Simulation summary

[Boltzmann equation in r2SCAN] As3BiSi2Zn2 (C2): ratio of coherence conductivity κ_c to total lattice thermal conductivity κ_L at room temperature (BTE with the r2SCAN functional) = 0.60 %, κ_L,max/κ_L,min at room temperature (r2SCAN, BTE) = 1.21, lattice thermal conductivity along the least conductive direction at room temperature (BTE, r2SCAN) = 9.44 W/mK, ⟨Γ/ω⟩ (phonon BTE, r2SCAN, 300 K) = 0.68 %, mean κ_lat at room temperature obtained by solving the phonon Boltzmann equation with r2SCAN force constants = 10.16 W/mK
[Boltzmann equation in r2SCAN] chalcopyrite silver aluminium telluride: ratio of coherence conductivity κ_c to total lattice thermal conductivity κ_L at room temperature (BTE with the r2SCAN functional) = 4.89 %, κ_L,max/κ_L,min at room temperature (r2SCAN, BTE) = 1.05, lattice thermal conductivity along the least conductive direction at room temperature (BTE, r2SCAN) = 1.59 W/mK, ⟨Γ/ω⟩ (phonon BTE, r2SCAN, 300 K) = 2.55 %, κ_l,avg at room temperature (r²SCAN) = 1.6 W/mK
[Boltzmann equation in r2SCAN+rVV10] CuPt-type GaInP2: ratio of coherence conductivity κ_c to total lattice thermal conductivity κ_L at room temperature (BTE with the r2SCAN functional) = 0.20 %, κ_L,max/κ_L,min at room temperature (r2SCAN, BTE) = 1.11, lattice thermal conductivity along the least conductive direction at room temperature (BTE, r2SCAN) = 41.60 W/mK, ⟨Γ/ω⟩ (phonon BTE, r2SCAN, 300 K) = 0.46 %, mean κ_lat at room temperature obtained by solving the phonon Boltzmann equation with r2SCAN force constants = 44.72 W/mK
[Boltzmann equation in r2SCAN] brownmillerite barium indate: ratio of coherence conductivity κ_c to total lattice thermal conductivity κ_L at room temperature (BTE with the r2SCAN functional) = 13.35 %, κ_L,max/κ_L,min at room temperature (r2SCAN, BTE) = 1.12, lattice thermal conductivity along the least conductive direction at room temperature (BTE, r2SCAN) = 2.63 W/mK, ⟨Γ/ω⟩ (phonon BTE, r2SCAN, 300 K) = 3.32 %, κ_l,avg at room temperature (r²SCAN) = 2.76 W/mK
[Boltzmann equation in r2SCAN] Be3Te4Zn (R3m): ratio of coherence conductivity κ_c to total lattice thermal conductivity κ_L at room temperature (BTE with the r2SCAN functional) = 0.51 %, κ_L,max/κ_L,min at room temperature (r2SCAN, BTE) = 1.70, lattice thermal conductivity along the least conductive direction at room temperature (BTE, r2SCAN) = 16.30 W/mK, ⟨Γ/ω⟩ (phonon BTE, r2SCAN, 300 K) = 0.51 %, κ_l,avg at room temperature (r²SCAN) = 23.9 W/mK
[Boltzmann equation in r2SCAN] antiperovskite BiCa3N (Pm-3m): ratio of coherence conductivity κ_c to total lattice thermal conductivity κ_L at room temperature (BTE with the r2SCAN functional) = 5.35 %, κ_L,max/κ_L,min at room temperature (r2SCAN, BTE) = 1.00, lattice thermal conductivity along the least conductive direction at room temperature (BTE, r2SCAN) = 5.12 W/mK, ⟨Γ/ω⟩ (phonon BTE, r2SCAN, 300 K) = 2.07 %, mean κ_lat at room temperature obtained by solving the phonon Boltzmann equation with r2SCAN force constants = 5.12 W/mK
[Boltzmann equation in r2SCAN] La2O9Si3 (P6_3/m): ratio of coherence conductivity κ_c to total lattice thermal conductivity κ_L at room temperature (BTE with the r2SCAN functional) = 11.10 %, κ_L,max/κ_L,min at room temperature (r2SCAN, BTE) = 1.11, lattice thermal conductivity along the least conductive direction at room temperature (BTE, r2SCAN) = 2.80 W/mK, ⟨Γ/ω⟩ (phonon BTE, r2SCAN, 300 K) = 1.96 %, κ_l,avg at room temperature (r²SCAN) = 3.02 W/mK
[Boltzmann equation in r2SCAN+rVV10] Sr3As4 (Fdd2): ratio of coherence conductivity κ_c to total lattice thermal conductivity κ_L at room temperature (BTE with the r2SCAN functional) = 8.56 %, κ_L,max/κ_L,min at room temperature (r2SCAN, BTE) = 1.16, lattice thermal conductivity along the least conductive direction at room temperature (BTE, r2SCAN) = 1.69 W/mK, mode-averaged phonon linewidth normalized by frequency at room temperature in r2SCAN with van der Waals corrections = 1.6 %, isotropically averaged lattice contribution to the thermal conductivity at room temperature (vdW-corrected r2SCAN) = 1.84 W/mK
[Boltzmann equation in r2SCAN] Ba3O9W2 (R-3c): ratio of coherence conductivity κ_c to total lattice thermal conductivity κ_L at room temperature (BTE with the r2SCAN functional) = 23.21 %, lattice thermal conductivity anisotropy κ_max/κ_min at room temperature (r2SCAN) = 1.22, lowest directional κ_L at room temperature (r2SCAN) = 1.39 W/mK, mean relative phonon linewidth at room temperature (r2SCAN) = 3.8 %, mean κ_lat at room temperature obtained by solving the phonon Boltzmann equation with r2SCAN force constants = 1.49 W/mK
[Boltzmann equation in r2SCAN] half-Heusler PtSnZr: ratio of coherence conductivity κ_c to total lattice thermal conductivity κ_L at room temperature (BTE with the r2SCAN functional) = 0.41 %, κ_L,max/κ_L,min at room temperature (r2SCAN, BTE) = 1.00, lattice thermal conductivity along the least conductive direction at room temperature (BTE, r2SCAN) = 16.51 W/mK, mean relative phonon linewidth at room temperature (r2SCAN) = 0.4 %, mean κ_lat at room temperature obtained by solving the phonon Boltzmann equation with r2SCAN force constants = 16.51 W/mK
[Boltzmann equation in r2SCAN] CaGd4O7 (P-1): ratio of coherence conductivity κ_c to total lattice thermal conductivity κ_L at room temperature (BTE with the r2SCAN functional) = 20.95 %, mean relative phonon linewidth at room temperature (r2SCAN) = 2.7 %
[Boltzmann equation in r2SCAN+rVV10] InGeTe3 (P-31m): ratio of coherence conductivity κ_c to total lattice thermal conductivity κ_L at room temperature (BTE with the r2SCAN functional) = 5.89 %, κ_L,max/κ_L,min at room temperature (r2SCAN, BTE) = 2.96, minimum over directions of the lattice thermal conductivity (LTC) at room temperature using r²SCAN with a dispersion correction = 0.76 W/mK, mode-averaged phonon linewidth normalized by frequency at room temperature in r2SCAN with van der Waals corrections = 2.7 %, mean κ_lat at room temperature obtained by solving the phonon Boltzmann equation with r2SCAN force constants = 1.75 W/mK; vs experimental value: InGeTe3 (R-3): thermal conductivity = 0.78 W/(m K) (polycrystal, 295 K, laser flash with Dulong-Petit heat capacity)
[Boltzmann equation in r2SCAN] Cu6Pd12Te (R-3): ratio of coherence conductivity κ_c to total lattice thermal conductivity κ_L at room temperature (BTE with the r2SCAN functional) = 31.25 %, ⟨Γ/ω⟩ (phonon BTE, r2SCAN, 300 K) = 4.14 %
[Boltzmann equation in r2SCAN] GaKSb4 (Pnma): ratio of coherence conductivity κ_c to total lattice thermal conductivity κ_L at room temperature (BTE with the r2SCAN functional) = 5.26 %, κ_L,max/κ_L,min at room temperature (r2SCAN, BTE) = 4.60, lowest directional κ_L at room temperature (r2SCAN) = 0.645 W/mK, ⟨Γ/ω⟩ (phonon BTE, r2SCAN, 300 K) = 1.65 %, mean κ_lat at room temperature obtained by solving the phonon Boltzmann equation with r2SCAN force constants = 1.42 W/mK
[Boltzmann equation in r2SCAN] NiO4Te (P2_1/c): ratio of coherence conductivity κ_c to total lattice thermal conductivity κ_L at room temperature (BTE with the r2SCAN functional) = 1.16 %, ⟨Γ/ω⟩ (phonon BTE, r2SCAN, 300 K) = 0.92 %
[Boltzmann equation in r2SCAN+rVV10] GeSiO3 (R-3): ratio of coherence conductivity κ_c to total lattice thermal conductivity κ_L at room temperature (BTE with the r2SCAN functional) = 1.14 %, ⟨Γ/ω⟩ (phonon BTE, r2SCAN, 300 K) = 0.98 %